Computed values

compound	space group	experiment	theory	remark	volume [Å³ per atom]
MnFeNi2	Pmmm, #47	-	SevenNet-0 (machine-learned potential)	not the ground state	11.4
SnSi3GeC3	Cm	-	DFT (PBEsol)	-	14.2
Mg8ZnCdO10	C2/m	-	MACE-MPA-0 (machine-learned potential)	-	10.1
FeNiB	Ima2, #46	-	MACE-MPA-0 (machine-learned potential)	-	8.9
Na2HfWO6	R-3, #148	-	DFT (PBE)	-	12.3
Hf3Se5S	P31m, #157	-	rev-vdW-DF2	-	24.7
InGa2N3	Cmc21	-	PET-OMat-S (machine-learned potential)	-	13.0
MgCdZn3O5	Cm	-	DFT (PBE)	-	13.2
L12-ordered AgAu3	-	-	r2SCAN+rVV10	-	17.1
CoNi2Sn2S2	C2/m, #12	-	DFT (PBEsol)	-	15.5
CsI3	Pnma	volume = 47.45 Å³/atom (diffraction)	r2SCAN meta-GGA	-	50.0
Ga2PN	P3m1, #156	-	PET-OMAD-S (machine-learned potential)	-	15.5
AlGa4AsSb4	Cm	-	DFT (PBEsol)	-	27.5
Na2SbNbO6	Fm-3m, #225	-	DFT-LDA	-	11.9
MoReS2Te2	Cm, #8	-	PBE+D3(BJ)	-	20.1
zinc blende TaC	-	TaC (Fm-3m): volume = 11.04 Å³/atom (diffraction)	PET-MAD-S 1.6 (machine-learned potential)	-	14.0
TlGaTe2	I4/mcm, #140	volume = 30.48 Å³/atom (diffraction)	PET-OMAD-S (machine-learned potential)	-	29.4
SnGeO4	P21/c	-	DFT (PBEsol)	-	10.8
β-PtI2	P21/c	-	MACE-MPA-0+D3(BJ) (machine-learned potential)	-	30.8
CuAl3	Pm-3m, #221	-	PET-OMat-S (machine-learned potential)	-	15.0
TiSn3S4Se4	C2/m, #12	-	r2SCAN meta-GGA	-	24.6
TiMoSe4	P-6m2, #187	-	r2SCAN+rVV10	-	21.4
Ga2AlP2Sb	P3m1, #156	-	PET-MAD-S 1.6+D3(BJ) (machine-learned potential)	-	22.7
HfSn3S8	P-3m1, #164	-	r2SCAN+D3(BJ)	-	23.0
chalcopyrite MgSiP2	-	volume = 20.65 Å³/atom (diffraction)	r2SCAN meta-GGA	-	20.9
ordered Zr0.5Ti0.5O2	P2/c, #13	-	PBE+U	-	13.3
ordered W0.5Mo0.5Te2	Cm, #8	-	r2SCAN+D3(BJ)	-	25.7
Ge2Si5C5	Cm, #8	-	PET-OMat-S (machine-learned potential)	-	16.1
NbWC2	P4/mmm, #123	-	RPBE	-	11.0
half-Heusler ZrCoSb	F-43m, #216	-	DFT (PBE)	-	18.9
LaTiSi2	Pmn2_1, #31	-	PET-MAD-S 1.6 (machine-learned potential)	-	19.5
MnFe	Pm-3m, #221	-	MACE-MPA-0 (machine-learned potential)	-	11.1